{"compound": "LaIrPdAs2", "space_group": "P4/nmm, No. 129", "system": "Sn(As) (5-fold site), 1/16 substitution", "method": "HSE06", "remark": "doubtful: the differences between the cells may be largely numerical noise or rounding", "density of states within about 0.4 eV of the Fermi level [states/eV per atom]": 0.336}
{"compound": "Sr3Ta2O7", "space_group": "I4/mmm, No. 139", "system": "Bi(Ta), 1/4 substitution", "method": "HSE06", "density of states within about 0.4 eV of the Fermi level [states/eV per atom]": 0.236}
{"compound": "U2PN2", "space_group": "P-3m1, No. 164", "method": "PBEsol", "density of states within about 0.4 eV of the Fermi level [states/eV per atom]": 1.761, "spin polarisation near the Fermi level [%]": 26.83, "largest spin moment on one atom [μB]": 0.506, "expt.": "ordered moment 1.7 μB (for U, 4.2 K)"}
{"compound": "ordered Pt3Ge1.5Si0.5", "space_group": "C2/m, No. 12", "system": "Pd(Pt) (next to 3 Ge, 5 Pt and 2 Si), 1/18 substitution", "method": "r2SCAN", "density of states within about 0.4 eV of the Fermi level [states/eV per atom]": 0.336}
{"compound": "FeIr3", "space_group": "Pm-3m, No. 221", "system": "Sn(Ir), 1/24 substitution", "method": "r2SCAN+rVV10", "density of states within about 0.4 eV of the Fermi level [states/eV per atom]": 0.839, "spin polarisation near the Fermi level [%]": 20.24, "largest spin moment on one atom [μB]": 3.307}
{"compound": "AlB2-type MnB2", "space_group": "P6/mmm, No. 191", "method": "optB86b-vdW", "density of states within about 0.4 eV of the Fermi level [states/eV per atom]": 0.275, "largest spin moment on one atom [μB]": 2.360, "expt.": "ordered moment 2.6 μB (powder, for Mn, neutron diffraction)"}
{"compound": "NaCd4As3", "space_group": "R-3m", "system": "In substituting for Cd (4-fold site), 1 in 16", "method": "PBEsol", "density of states within about 0.4 eV of the Fermi level [states/eV per atom]": 0.119}
{"compound": "Zr4V3N7", "space_group": "R3m", "system": "S substituting for N (site 7 of 7), 14.3% S", "method": "r2SCAN", "remark": "doubtful: the cells may be in different spin or electronic states, so their differences needn't come from the stated change", "density of states within about 0.4 eV of the Fermi level [states/eV per atom]": 0.540, "net spin moment of the cell [μB]": 5.502}
{"compound": "Ta3Mn", "space_group": "P4/mmm, No. 123", "system": "Hf(Ta) (13-fold site), 1/24 substitution", "method": "MS-PBEl", "density of states within about 0.4 eV of the Fermi level [states/eV per atom]": 0.715}
{"compound": "H2I3", "space_group": "Fdd2, No. 43", "system": "Te(I) (site 1 of 2), 1/18 substitution", "method": "HSE06+D3(BJ)", "remark": "doubtful", "density of states within about 0.4 eV of the Fermi level [states/eV per atom]": 0.189}
{"compound": "ZrTa4Nb3N8", "space_group": "P3m1, No. 156", "method": "TPSS", "remark": "doubtful", "density of states within about 0.4 eV of the Fermi level [states/eV per atom]": 0.246}
{"compound": "TiCoNiZn", "space_group": "F-43m, No. 216", "system": "neutral Zn(Ti), periodic cell with 32 atoms", "method": "MS-PBEl", "density of states within about 0.4 eV of the Fermi level [states/eV per atom]": 0.695}